First-principles data

Q: What does PET-OMat-S (machine-learned potential) give for AlIn<sub>3</sub>N<sub>3</sub>P (Pm)?
A: The volume per atom is 17 Å³ per atom.

Task: estimate the PET-OMat-S (machine-learned potential) result for S<sub>2</sub>Se<sub>2</sub>SnTi (Cm).
Answer: volume per atom 24 Å³ per atom

Task: estimate the DFT-PBE result for ordered Al<sub>0.25</sub>In<sub>0.25</sub>Ga<sub>0.5</sub>Sb (P-4m2) (-1% biaxial strain in the (100) plane).
Answer: volume per atom 31 Å³ per atom

Experiment gives Cu (Fm-3m) a volume of 11.81 Å³/atom (diffraction).
Task: estimate the optB88-vdW result for hcp copper.
Answer: volume per atom 12 Å³ per atom

Q: What does SevenNet-l3i5 (machine-learned potential) give for ordered Mg<sub>0.5</sub>Zn<sub>0.5</sub>O (Cm)?
A: The volume per atom is 12 Å³ per atom.

Q: What does PBE+D3(BJ) give for ReWS2Se2 (P3m1) (at 1.5 GPa)?
A: The volume per atom is 18 Å³ per atom.

Q: What does PBE+U give for Fe<sub>2</sub>Li<sub>14</sub>O<sub>9</sub> (P1)?
A: The volume per atom is 10 Å³ per atom.

When unstrained H4Na2Pt (I4/mmm) is measured, the volume is 13.49 Å³/atom (diffraction).
Q: What does DFT-PBEsol give for H<sub>4</sub>Na<sub>2</sub>Pt (I4/mmm) (+3% biaxial strain in the (100) plane)?
A: The volume per atom is 13 Å³ per atom.

Q: What does PBE+D3(BJ) give for InVP2Br2 (P-6m2)?
A: The volume per atom is 23 Å³ per atom.

Q: What does PET-OMat-S (machine-learned potential) give for InGa2As2P (P3m1)?
A: The volume per atom is 25 Å³ per atom.

Q: What does PBE+D3(BJ) give for ordered W<sub>0.25</sub>Mo<sub>0.75</sub>S<sub>2</sub> (P-6m2) (+0.75% uniaxial strain along [11-20])?
A: The volume per atom is 17 Å³ per atom.

Task: estimate the vdW-DF-cx result for HfSi<sub>4</sub>W (Amm2).
Answer: volume per atom 15 Å³ per atom

Q: What does DFT-r2SCAN give for Co<sub>3</sub>Ge<sub>2</sub>PtSi<sub>2</sub> (Pm) (-1% uniaxial strain along [001])?
A: The volume per atom is 13 Å³ per atom.

Q: What does DFT-PBEsol give for YAg2AlH8 (I-4)?
A: The volume per atom is 10 Å³ per atom.

Task: estimate the DFT-PBE result for ordered Ga<sub>0.5</sub>Al<sub>0.5</sub>N (P-6m2).
Answer: volume per atom 11 Å³ per atom

Task: estimate the DFT-PBEsol result for CuPt-ordered In<sub>0.5</sub>Ga<sub>0.5</sub>As (+1% biaxial strain in the (0001) plane).
Answer: volume per atom 26 Å³ per atom

Task: estimate the PET-MAD-S 1.6+D3(BJ) (machine-learned potential) result for ordered MoSSe<sub>0.5</sub>Te<sub>0.5</sub> (P3m1) (-2% uniaxial strain along [0001]).
Answer: volume per atom 20 Å³ per atom

Task: estimate the MEAM (force field) result for Li<sub>4</sub>Mg (C2/m) (-1.5% biaxial strain in the (001) plane).
Answer: volume per atom 21 Å³ per atom

Q: What does DFT-PBE give for Fe<sub>5</sub>Pd (P-6m2) (remark: doubtful)?
A: The volume per atom is 12 Å³ per atom.

Task: estimate the DFT-PBEsol result for B<sub>2</sub>CoFe (Pmc2<sub>1</sub>).
Answer: volume per atom 8 Å³ per atom

Q: What does GFN1-xTB (tight binding) give for WMoS2Se2 (P-6m2) (remark: doubtful: it relaxed to a cell whose proportions differ from the given one's by over 8%)?
A: The volume per atom is 18 Å³ per atom.

Task: estimate the SevenNet-0 (machine-learned potential) result for AlAsNi<sub>2</sub> (Pmc2<sub>1</sub>) (+2% biaxial strain in the (100) plane).
Answer: volume per atom 14 Å³ per atom

Q: What does revTPSS give for ordered CdS<sub>0.5</sub>Se<sub>0.5</sub> (P3m1) (+2% uniaxial strain along [0001])?
A: The volume per atom is 28 Å³ per atom.

Q: What does DFT-r2SCAN give for ordered Hf<sub>0.75</sub>Zr<sub>0.25</sub>O<sub>2</sub> (Cmmm) (at 5 GPa)?
A: The volume per atom is 11 Å³ per atom.

Q: What does SevenNet-l3i5 (machine-learned potential) give for AgInO (Cmme) (remark: doubtful: it relaxed to a cell whose proportions differ from the given one's by over 8%)?
A: The volume per atom is 20 Å³ per atom.

As measured, unstrained PbSe (Fm-3m) has a volume of 28.67 Å³/atom (298 K, diffraction).
Task: estimate the DFT-PBEsol result for B1 lead(II) selenide (-1% biaxial strain in the (111) plane).
Answer: volume per atom 29 Å³ per atom

Q: What does WC give for Co<sub>2</sub>Fe<sub>3</sub>Ni (P4/mmm)?
A: The volume per atom is 11 Å³ per atom.

Task: estimate the LAK result for Au<sub>2</sub>InNiSn (P3m1).
Answer: volume per atom 21 Å³ per atom

Q: What does CHGNet 0.3.0 (machine-learned potential) give for Ge3Si3N8 (Pm) (-1.5% uniaxial strain along [100])?
A: The volume per atom is 12 Å³ per atom.

Task: estimate the PET-MAD-S 1.6 (machine-learned potential) result for AlW (R-3m).
Answer: volume per atom 15 Å³ per atom

Task: estimate the SevenNet-l3i5 (machine-learned potential) result for cubic double perovskite strontium magnesium tungstate.
Answer: volume per atom 13 Å³ per atom

Task: estimate the MACE-MPA-0 (machine-learned potential) result for B12PbSn (P4/mmm) (at 6 GPa).
Answer: volume per atom 10 Å³ per atom